According to PBEsol, CoMnP (P$\bar{6}$2m, #189) has a density of 7.389 g/cm^3, an average nearest-neighbor distance ⟨d$_{NN}$⟩ of 2.245 Å, a lattice parameter along the a axis of 5.769 Å, a lattice parameter c of 3.389 Å and a mean distance between the cobalt site and the 4 closest atoms of 2.214 Å.
According to RPBE, PtPdNi$_4$ (R$\bar{3}$m, #166) has a magnetization M of 0.36 μB per atom.
According to WC, Hf2ZrCN2 (I4/mmm) has a density of states within about 0.2 eV of the Fermi energy of 0.254 states/eV per atom.
According to GFN1-xTB (tight binding), Ga$_2$AlAs$_3$ (Imm2, #44) (+4.5% isotropic strain within the (001) plane) (remark: without LO-TO splitting) has a highest optical phonon frequency at Γ of 296 cm^-1.
According to MACE-MPA-0 (machine-learned potential), Al$_3$PAs$_2$ (I$\bar{4}$m2, #119) has a C$_{44}$ of 51.93 GPa, a Poisson's ratio (Voigt–Reuss–Hill average) of 0.312, an estimated Vickers hardness (empirical correlation) of 5.706 GPa, a polycrystalline longitudinal sound velocity of 6.544 km s⁻¹, a S-wave velocity of the polycrystalline material of 3.421 km s⁻¹ and an elastic-constant Debye temperature T$_D$ of 404.0 K.
According to PBEsol, Ge2SnSiO8 (Pm) has a theoretical electronic band gap of 1.71 eV.
According to TPSS, CSi$_3$ (P3m1, #156) (ε_[0001] = +0.5%, uniaxial) has a density of states within about 0.2 eV of the Fermi energy of 0.225 states/eV per atom, an average band velocity magnitude at E$_F$ of 5.248 10⁵ m/s, a strain energy of 0.324 meV per atom and a uniaxial stress (tension positive) of 1.382 GPa.
At the PBE level, rock-salt NaCl (Fm-3m) shows a volume of 23.1 Å³ per atom. When it is measured, the volume is 22.43 Å³/atom (298 K, diffraction).
According to PET-MAD-S 1.6 (machine-learned potential), Chevrel-phase NaMo$_6$Se$_8$ has a volume of 21.4 Å³ per atom. Measurements on NaMo6Se8 (R-3) find a volume of 20.66 Å³/atom (300 K, diffraction).
At the r2SCAN level, Hf$_2$NbTi$_5$Si$_8$ (Pmm2, #25) shows a formation energy per atom of -0.48 eV/atom.
At the rev-vdW-DF2 level, PbGeP$_2$ (R3m, #160) (at 3 GPa) shows a volume of 25.2 Å³ per atom.
According to MACE-MPA-0 (machine-learned potential), PtRu$_5$ (P$\bar{3}$m1, #164) has a C$_{44}$ of 157.0 GPa, a Poisson's ratio (Voigt–Reuss–Hill average) of 0.248, a polycrystalline longitudinal sound velocity of 6.379 km s⁻¹, a S-wave velocity of the polycrystalline material of 3.693 km s⁻¹ and an elastic-constant Debye temperature T$_D$ of 502.8 K.
At the LDA level, Ni$_2$CuSn (F$\bar{4}$3m, #216) (at 6 GPa) shows a theoretical electronic band gap of 0.00 eV.
At the PBE level, zinc-blende lead telluride (F$\bar{4}$3m, #216) shows a volume of 49.0 Å³ per atom. In experiments on PbTe (Fm-3m), the volume is 33.90 Å³/atom (diffraction).
At the PBEsol level, YHfCoNi (Pmc2$_1$, #26) shows a volume of 17.0 Å³ per atom.
At the r2SCAN level, ZrTi$_3$Ge$_4$Si$_4$ (C2, #5) (ε = +1% along [001], all other strain components zero) shows a theoretical electronic band gap of 0.00 eV.